First-principles data

## Ti<sub>2</sub>SiO<sub>6</sub> [P-31m, trigonal]
r²SCAN results
average volume per atom: 9.2 Å³/atom

## hafnium indium carbide [R-3m, rhombohedral]
LDA results
average volume per atom: 16.8 Å³/atom

## CaNaTeI [R3m, rhombohedral]
PBEsol results
average volume per atom: 32.9 Å³/atom

## SnZn<sub>4</sub>Se<sub>5</sub> (tin zinc selenide) [I-4, tetragonal]
MACE-MPA-0 (machine-learned potential) results
average volume per atom: 26.5 Å³/atom

## AlGaNP [R3m, rhombohedral], under biaxial strain of -0.5% in the (0001) plane
PBEsol results
average volume per atom: 15.3 Å³/atom

## L21 AlCo<sub>2</sub>Mn, under biaxial strain of +1.2% in the (111) plane
r2SCAN+rVV10 results
average volume per atom: 11.5 Å³/atom

## Mg<sub>2</sub>ZrO<sub>4</sub> (magnesium zirconium oxide) [C2/m, monoclinic]
r²SCAN results
average volume per atom: 12.9 Å³/atom

## lithium iodide [P-3m1, trigonal], +0.5% uniaxial strain parallel to [1-100]
HSE06+D3 results
average volume per atom: 32.5 Å³/atom
measured: unstrained LiI (Fm-3m): volume 27.00 Å³/atom (diffraction)

## Zr2Ta5NbO12 [P1]
PBEsol results
average volume per atom: 13.8 Å³/atom

## silver(I) phosphate [P-3m1, trigonal]
r2SCAN+D4 results
average volume per atom: 13.6 Å³/atom
measured: Ag3PO4 (P-43n): volume 13.68 Å³/atom (diffraction)

## HfAg<sub>5</sub> intermetallic [P4/mmm, tetragonal]
optB88-vdW results
average volume per atom: 18.7 Å³/atom

## cobalt distannide [Fm-3m, cubic], under biaxial strain of -0.5% in the (001) plane
r²SCAN results
average volume per atom: 19.2 Å³/atom
measured: unstrained CoSn2 (I4/mcm): volume 18.42 Å³/atom (diffraction)

## GaAsSe3Te [P1]
r²SCAN results
average volume per atom: 33.3 Å³/atom

## Zn<sub>4</sub>OS<sub>3</sub> [P-43m, cubic]
SevenNet-0 (machine-learned potential) results
average volume per atom: 18.0 Å³/atom

## Ti6InSn [P-6m2]
HISS results
average volume per atom: 17.6 Å³/atom

## La7YSe12 [C2]
PET-OMAD-S (machine-learned potential) results
average volume per atom: 33.7 Å³/atom

## RbCN [Pmmn, orthorhombic]
MACE-MPA-0 (machine-learned potential) results
average volume per atom: 26.1 Å³/atom

## Ca<sub>2</sub>AsCl [P4/mmm, tetragonal]
vdW-DF2 results
average volume per atom: 27.4 Å³/atom

## Fr2Cs3RbH6 [Cm]
HISS results
average volume per atom: 31.7 Å³/atom

## SrRhGe<sub>3</sub> (strontium rhodium germanide) [I4mm, tetragonal]
vdW-DF2 results
average volume per atom: 22.9 Å³/atom

## Mg3ZnO4 [Imm2]
PBEsol results
average volume per atom: 11.1 Å³/atom

## NaCs<sub>2</sub>AsCl<sub>6</sub> [Fm-3m, cubic]
HSE06 results
average volume per atom: 29.9 Å³/atom

## MgScPtCu intermetallic [F-43m, cubic]
r2SCAN+rVV10 results
average volume per atom: 16.2 Å³/atom

## LiNbO3-type ZnTiO3 [R3c], -0.8% uniaxial strain along [1-100]
PBEsol results
average volume per atom: 10.2 Å³/atom

## SrZn<sub>5</sub> intermetallic [P6/mmm, hexagonal]
vdW-DF-cx results
average volume per atom: 18.1 Å³/atom
measured: SrZn5 (Pnma): volume 19.59 Å³/atom (diffraction)

## ZrGa<sub>2</sub> intermetallic [Cmcm, orthorhombic]
SOGGA results
average volume per atom: 17.7 Å³/atom
measured: ZrGa2 (Cmmm): volume 17.69 Å³/atom (diffraction)

## LaNi4Zn2 [I4/mmm]
r²SCAN results
average volume per atom: 14.1 Å³/atom

## MgHg<sub>3</sub>O<sub>4</sub> (magnesium mercury oxide) [Cmmm, orthorhombic]
PET-OMat-S (machine-learned potential) results
average volume per atom: 14.0 Å³/atom

## NbSi<sub>5</sub>C<sub>6</sub> [P3m1, trigonal]
PET-OMAD-S (machine-learned potential) results
average volume per atom: 11.0 Å³/atom

## sodium tetrafluoroaurate(III) [I4/mcm, tetragonal]
MS0 results
average volume per atom: 13.8 Å³/atom
measured: volume 13.90 Å³/atom (diffraction)

## Cs<sub>3</sub>ClBr<sub>2</sub> [P-3m1, trigonal]
PBEsol results
average volume per atom: 44.7 Å³/atom

## In<sub>4</sub>S<sub>2</sub>Te<sub>3</sub>Se [P1, triclinic]
PBEsol results
average volume per atom: 31.1 Å³/atom